{"formula": "tetragonal Li3VO4", "sg": "I-42m", "measured": "Li3VO4 (Pmn21): optical gap = 3.87 eV (single crystal, UV-visible transmission edge)", "xc": "hybrid DFT (HSE06)", "theoretical band gap Eg [eV]": 5.8}
{"formula": "trigonal CoMn2F6", "sg": "P-31m", "xc": "r²SCAN+U", "E_f [eV per atom]": -2.7}
{"formula": "tetragonal Pt2CuGa3", "sg": "P-4m2", "xc": "a learned potential, which relaxed it where DFT didn't", "MLIP-relaxed volume [Å3/atom]": 16.81, "MLIP formation energy of the MLIP-relaxed structure [eV per atom]": -0.437, "MLIP E_hull (MLIP-relaxed structure) [meV per atom]": 115}
{"formula": "triclinic Na2CaBi2O5", "sg": "P1", "xc": "r²SCAN+rVV10", "density [g/cc]": 6.64, "E_hull (compound itself excluded from the hull) [meV per atom]": 30, "atomization energy per atom [eV per atom]": 4.23}
{"formula": "LuPtC2", "sg": "Amm2", "xc": "DFT (r2SCAN)", "density [g/cc]": 12.35, "E_hull (compound itself excluded from the hull) [meV per atom]": 424, "atomization energy per atom [eV per atom]": 6.58, "total DOS at the Fermi energy [per eV per atom]": 0.19}
{"formula": "orthorhombic BaMnF4", "sg": "Cmc21", "xc": "r²SCAN with spin-orbit coupling in second variation", "magnetocrystalline anisotropy constant K (r2SCAN) [MJ/m³]": 0.00, "E_MCA per magnetic atom from r2SCAN [meV]": 0.002, "orbital contribution μL to the moment of the most magnetic atom in r²SCAN [Bohr magnetons]": 0.000}
{"formula": "tetragonal Ba3TiS5", "sg": "I4/mcm", "xc": "r²SCAN+rVV10", "theoretical band gap Eg [eV]": 1.7}
{"formula": "cubic Rb2CdPdCl6", "sg": "Fm-3m", "xc": "r²SCAN+rVV10", "atomic volume [Å3/atom]": 26}
{"formula": "Ca(BH4)2", "sg": "P-4n2", "xc": "hybrid DFT (HSE06)", "theoretical band gap Eg [eV]": 7.2}
{"formula": "SrCaCu4S4", "sg": "P-3m1", "xc": "DFT (r2SCAN)", "density [g/cc]": 4.76, "E_hull (compound itself excluded from the hull) [meV per atom]": 31, "atomization energy per atom [eV per atom]": 4.22}
{"formula": "rhombohedral Ba2BiIrO6", "sg": "R-3", "xc": "DFT-PBE", "density [g/cc]": 8.19, "E_hull (compound itself excluded from the hull) [meV per atom]": 10, "atomization energy per atom [eV per atom]": 4.95, "total DOS at the Fermi energy [per eV per atom]": 0.44}
{"formula": "tetragonal K2U3O9", "sg": "P4mm", "xc": "r²SCAN+U", "maximum local magnetic moment [Bohr magnetons]": 0.93, "μ0M [T]": 0.00, "energy of the lowest non-ferromagnetic order relative to the ferromagnetic state [meV per magnetic atom]": -13}
{"formula": "monoclinic Sm2CuFeO6", "sg": "P21/c", "xc": "hybrid DFT (HSE06)", "remark": "4f levels left out", "theoretical band gap Eg [eV]": 1.7}
{"formula": "TlIn3Cl4", "sg": "Pm-3m", "xc": "DFT-PBE", "density [g/cc]": 4.21, "E_hull (compound itself excluded from the hull) [meV per atom]": 20, "atomization energy per atom [eV per atom]": 2.73}
{"formula": "cubic KOsO3", "sg": "Pm-3m", "xc": "r²SCAN+rVV10", "E_f [eV per atom]": -1.5}
{"formula": "cubic YbNi4In", "sg": "F-43m", "xc": "DFT (r2SCAN)", "atomic volume [Å3/atom]": 14}
{"formula": "orthorhombic TlAuS", "sg": "Pnma", "xc": "r²SCAN+rVV10", "atomic volume [Å3/atom]": 24}
{"formula": "B2 YCu", "case": "element: H", "xc": "DFT (r2SCAN)", "mean binding energy of the H atoms taken up on filling [eV]": 0.53}
{"formula": "orthorhombic BaAg2SiSe4", "sg": "I222", "measured": "BaAg2SiSe4 (tetragonal, I-42m): band gap = 1.83 eV", "xc": "hybrid DFT (HSE06)", "theoretical band gap Eg [eV]": 1.2}
{"formula": "tetragonal MgMn3Te4", "sg": "I-42m", "xc": "r²SCAN+rVV10", "atomic volume [Å3/atom]": 30}
{"formula": "cubic K2CoVF6", "sg": "Fm-3m", "xc": "r²SCAN+U", "E_f [eV per atom]": -2.9}
{"formula": "tetragonal KLiMgSe2", "sg": "I-4m2", "xc": "G0W0@r²SCAN", "minimum direct G0W0 band gap (r2SCAN starting point) [eV]": 4.65, "difference between the direct and fundamental band gaps (G0W0 from r2SCAN) [eV]": 0.21}
{"formula": "BaFeO3", "sg": "C2/c", "measured": "BaFeO3 (perovskite type): density = 6.303 g/cm³ (X-ray cell volume)", "xc": "r²SCAN+U", "density [g/cc]": 5.92, "E_hull (compound itself excluded from the hull) [meV per atom]": 80}
{"formula": "tetragonal Cs2PdBr4Cl2", "sg": "I4/mmm", "xc": "hybrid DFT (HSE06)", "theoretical lowest direct bandgap [eV]": 1.55}
{"formula": "Mn3TeCl4", "sg": "P3m1", "xc": "r²SCAN+U+rVV10", "E_f [eV per atom]": -1.3}
{"formula": "tetragonal ReF6", "sg": "I4/m", "xc": "DFT (r2SCAN)", "remark": "the magnetic order is undecided", "maximum local magnetic moment [Bohr magnetons]": 0.43, "μ0M [T]": 0.10, "energy of the lowest non-ferromagnetic order relative to the ferromagnetic state [meV per magnetic atom]": 0.0}
{"formula": "NaBiHf2O6", "sg": "R3", "xc": "r²SCAN+rVV10", "E_f [eV per atom]": -2.9}
{"formula": "trigonal Cu2S", "sg": "P-3m1", "measured": "Cu2S (P43212): volume = 15.02 Å³/atom (diffraction)", "xc": "r²SCAN+rVV10", "atomic volume [Å3/atom]": 14}
{"formula": "trigonal Ti5S8", "sg": "P-3m1", "case": "non-spin-polarized", "xc": "DFT (r2SCAN)", "atomic volume [Å3/atom]": 18}
{"formula": "tetragonal CuHf2N2", "sg": "I4/mmm", "case": "non-spin-polarized", "xc": "DFT (r2SCAN)", "atomic volume [Å3/atom]": 12}
{"formula": "tetragonal Mn3GeN4", "sg": "I-42m", "xc": "DFT (r2SCAN)", "magnetic moment [Bohr magnetons per atom]": 0.4}
{"formula": "orthorhombic RbSb2O3Br", "sg": "Fmm2", "xc": "r²SCAN+rVV10", "magnetic moment [Bohr magnetons per atom]": 0.0}